Computed values

We ran PBEsol on FeGa$_4$In$_4$Ru$_3$ (space group Imm2) and found that its density is 9.342 g/cm³, its mean distance to the nearest neighbour is 2.574 Å, its lattice constant a is 4.441 Å, its lattice constant b is 9.381 Å, its lattice constant c is 9.363 Å and its mean distance from Ru to its 14 nearest neighbours is 2.930 Å. We ran r²SCAN on Mg4As3P5 (space group P1) and found that its density is 2.702 g/cm³, its mean distance to the nearest neighbour is 2.352 Å, its lattice constant a is 5.375 Å, its lattice constant b is 5.458 Å, its lattice constant c is 9.990 Å and its mean distance from P to its 2 nearest neighbours is 2.263 Å. When HfOZr (space group P2/m) is calculated with r²SCAN, the density is 10.16 g/cm³, the mean distance to the nearest neighbour is 2.275 Å, the mean distance from Zr to its 3 nearest neighbours is 2.287 Å and the mean distance from Hf to its 3 nearest neighbours is 2.277 Å. When Cd$_2$Hg$_4$Se$_3$Te$_9$Zn$_6$ (space group Fmm2) is calculated with r²SCAN, the density is 6.419 g/cm³, the mean distance to the nearest neighbour is 2.646 Å, the lattice constant a is 8.790 Å, the lattice constant b is 8.797 Å, the lattice constant c is 37.53 Å and the mean distance from Se to its 4 nearest neighbours is 2.558 Å. When ordered Zn$_{0.5}$Cd$_{0.5}$S$_{0.25}$Se$_{0.5}$Te$_{0.25}$ (space group Amm2) is calculated with PBEsol, the density is 5.466 g/cm³, the mean distance to the nearest neighbour is 2.474 Å, the lattice constant a is 4.149 Å, the lattice constant b is 8.293 Å, the lattice constant c is 11.89 Å and the mean distance from Cd to its 4 nearest neighbours is 2.632 Å. When Pb$_3$O$_4$ (trilead tetraoxide) (space group P2$_1$/c) is calculated with r2SCAN+rVV10, the density is 8.873 g/cm³, the mean distance to the nearest neighbour is 2.184 Å, the lattice constant a is 8.394 Å, the lattice constant b is 5.187 Å, the lattice constant c is 5.937 Å and the β of the conventional cell is 96.92 °. Experiment gives Pb3O4 (P42/mbc) a density of 9.1 g/cm³ (298 K). When Sn2SeSO10 (space group C2) is calculated with r²SCAN, the density is 4.377 g/cm³, the mean distance to the nearest neighbour is 1.667 Å, the lattice constant a is 6.982 Å, the lattice constant b is 8.546 Å, the lattice constant c is 7.138 Å and the β of the conventional cell is 115.1 °. When CuGaO$_6$Si$_2$ (space group R3) is calculated with r²SCAN, the density is 5.324 g/cm³, the mean distance to the nearest neighbour is 1.807 Å, the lattice constant a is 4.753 Å, the lattice constant c is 13.65 Å and the mean distance from Si to its 6 nearest neighbours is 1.795 Å. We ran HSE06 on gamma-caesium lead triiodide (space group Pnma) and found that its density is 5.038 g/cm³, its mean distance to the nearest neighbour is 3.340 Å, its lattice constant a is 10.81 Å, its lattice constant b is 4.861 Å, its lattice constant c is 18.09 Å and its mean distance from I to its nearest neighbour is 3.214 Å. In experiments on it, a = 10.45, b = 4.796, c = 17.76 Å (single crystal, 295 K, single-crystal X-ray diffraction, on the paper's own axes). We ran r²SCAN on CoFe$_4$Ir$_7$ (space group Cmmm) (remark: not the ground state) and found that its density is 16.84 g/cm³, its mean distance to the nearest neighbour is 2.627 Å, its lattice constant a is 5.351 Å, its lattice constant b is 15.94 Å, its lattice constant c is 3.765 Å and its mean distance from Fe to its 12 nearest neighbours is 2.654 Å. When MgZn3S2TeSe (space group Pm) is calculated with PBEsol, the density is 4.462 g/cm³, the mean distance to the nearest neighbour is 2.393 Å, the lattice constant a is 6.473 Å, the lattice constant b is 4.006 Å, the lattice constant c is 7.049 Å and the β of the conventional cell is 90.18 °. We ran HSE06 on ordered Mg$_{0.4}$Cd$_{0.2}$Hg$_{0.4}$Te (space group C222) and found that its density is 5.745 g/cm³, its mean distance to the nearest neighbour is 2.815 Å, its lattice constant a is 6.540 Å, its lattice constant b is 32.45 Å, its lattice constant c is 6.537 Å and its mean distance from Cd to its 4 nearest neighbours is 2.840 Å. When Pd6CoAl2 (space group Fmmm) is calculated with r²SCAN, the density is 9.755 g/cm³, the mean distance to the nearest neighbour is 2.552 Å and the mean distance from Pd to its 12 nearest neighbours is 2.768 Å. When SiGeS4 (space group P21) is calculated with r2SCAN+D3(BJ), the density is 2.688 g/cm³, the mean distance to the nearest neighbour is 2.146 Å, the lattice constant a is 5.908 Å, the lattice constant b is 7.970 Å, the lattice constant c is 6.163 Å and the β of the conventional cell is 102.9 °. When Pd2Sn2Te7Se (space group P1) is calculated with PBEsol, the density is 7.055 g/cm³, the mean distance to the nearest neighbour is 2.703 Å, the lattice constant a is 6.716 Å, the lattice constant b is 6.835 Å, the lattice constant c is 7.313 Å and the mean distance from Se to its 2 nearest neighbours is 2.606 Å. When ordered CdS$_{0.5}$Te$_{0.5}$ (space group I$\bar{4}$2d) is calculated with HSE06, the density is 5.314 g/cm³, the mean distance to the nearest neighbour is 2.634 Å, the lattice constant a is 6.227 Å, the lattice constant c is 12.40 Å and the mean distance from Te to its 4 nearest neighbours is 2.826 Å.